1. HfN3TiZr (space group No. 156): SevenNet-0 (machine-learned potential) formation energy per atom -1.75 eV atom⁻¹
2. silicon (Si): r²SCAN cell volume per atom 20.1 Å³ per atom [measured: volume = 20.02 Å³/atom (298 K, diffraction)]
3. ordered In0.5Al0.5Sb (space group No. 160), cadmium-on-indium substitution, 1-in-7 replacement: PBEsol calculated largest spacing between adjacent energy levels near the Fermi level 0.417 eV, calculated HOMO-LUMO energy gap ΔEHL 0.000 eV
4. GeO4Ti(010) surface (space group No. 65), 6.4 Å slab: HSE06 EA 5.63 eV
5. Al4BSb5(100) surface (space group No. 44), 6.3 Å slab: PBEsol vacuum work function 4.91 eV
6. B4TaTi (space group No. 191), neutral tantalum vacancy, 24 atoms per supercell, pure elements as reference: PBEsol formation enthalpy 2.88 eV
7. Mo2S6W (space group No. 8): PBE+D3(BJ) (remark: doubtful) electron effective mass 0.60 m_e
8. Janus SSeSn, arsenic-on-sulfur substitution, 1-in-9 replacement: PBE+D3(BJ) ΔE_sub 1.56 eV
9. Ga5AlAs6 (space group C222), neutral As vacancy (next to 4 Ga), 24-atom cell, from the pure elements: PBE formation enthalpy 3.00 eV
10. HfTi2, film with its surfaces parallel to the (100) planes, ≈7-Å-thick layer, film plane {111} in the underlying cubic frame: r²SCAN calculated bandgap 0.00 eV
11. tellurium (Te) (space group No. 152): PBE (remark: doubtful: the k-mesh, or the interpolation on it, may be too coarse) lattice parameter along the a axis 4.590 angstrom, c 5.906 angstrom [measured: a = 4.457, c = 5.927 Å (trigonal (A8))]
12. BiSbTe3 (space group R3m): PET-OMAD-S+D3(BJ) (machine-learned potential) formation energy per atom -0.17 eV atom⁻¹
13. Ga3AlP4 (space group R3m), Si substituting for Al, 1 in 4: PBEsol lattice parameter along the a axis 3.847 angstrom, c 37.44 angstrom, average of the 4 shortest interatomic distances from the doping site 2.296 angstrom, relative change in volume per atom -0.945 %
14. ordered AgBr0.75Cl0.25 (space group No. 221): PBE cell volume per atom 24.2 Å³ per atom
15. monoclinic zirconium dioxide: HSE06 calculated bandgap 5.22 eV [measured: band gap = 5.5 eV]
16. tin(IV) selenide (SnSe2), bismuth-on-tin substitution in a sheet, 14.3% Bi-doped: PBE (remark: doubtful: the moment doesn't fit the electron count, so bands are partly filled on this k-mesh) net μ_spin per cell 0.778 Bohr magnetons, largest atomic spin magnetic moment 0.057 Bohr magnetons
17. Ge2SeSnTe2 (space group No. 156): LDA cell volume per atom 25.5 Å³ per atom
18. Co3NiSi8 (space group No. 47): LDA lattice parameter along the a axis 3.734 angstrom, cell parameter along the b axis 5.306 angstrom, c 7.496 angstrom
19. ordered AlTe0.5Se0.5 (space group No. 160), 2D sheet, layer count 3: PBE+D3(BJ) (remark: doubtful) E_vac − E_VBM 5.01 eV
20. orthorhombic PtSi (space group Pnma), (010) surface, 5.4 Å film: optB88-vdW density of states within about 0.2 eV of the Fermi energy 0.394 states/eV per atom
21. ordered Sr0.5Ca0.5S0.5Te0.5(11-20) surface (space group No. 160), 8.8 Å slab: PBE surface energy 0.60 J/m^2
22. C5HfMoNb2Ta (space group No. 44): PET-MAD-S 1.6 (machine-learned potential) formation energy per atom -0.64 eV atom⁻¹
23. Al5N6Y (space group No. 156): optB88-vdW calculated largest spacing between adjacent energy levels near the Fermi level 2.646 eV, calculated HOMO-LUMO energy gap ΔEHL 2.646 eV
24. wurtzite magnesium telluride(10-10) surface, 15.8 Å slab: HSE06@PBE EA 3.05 eV
25. ordered InSb0.75As0.25 (space group No. 215): PBE (remark: doubtful: the k-mesh, or the interpolation on it, may be too coarse) Voigt–Reuss–Hill shear modulus 14.56 GPa, E_Hill 38.88 GPa, VRH Poisson's ratio 0.335, Vickers hardness (empirical model) 2.199 GPa, isotropic aggregate VP 3.319 km/s, transverse acoustic velocity vT in polycrystalline form 1.653 km/s
26. hexagonal antiperovskite Ba3NSb (space group P63/mmc): PBE (remark: doubtful) calculated bandgap 0.84 eV
27. zirconium diselenide (ZrSe2), scandium-on-zirconium substitution in a sheet, 1-in-12 replacement: MACE-MPA-0 (machine-learned potential) ΔE_sub 0.08 eV
28. AuPtTi2 (space group No. 123), neutral platinum on the titanium site, 32-atom host supercell: LDA density of states within about 0.4 eV of the Fermi energy 1.072 states/eV per atom
29. S5Ta2 (space group No. 59): PBEsol calculated largest spacing between adjacent energy levels near the Fermi level 0.641 eV
30. ordered Sn0.5Ge0.5O2(100) surface (space group No. 113), 7.0 Å slab: HSE06 calculated Eg (direct) 3.135 eV
31. GeSi5W3(100) surface (space group No. 42), 9.1 Å slab: PBE (remark: doubtful: it includes the strain energy of another functional's geometry) surface energy 2.14 J/m^2
32. BaMoS4 (space group No. 88): r²SCAN calculated bandgap 1.32 eV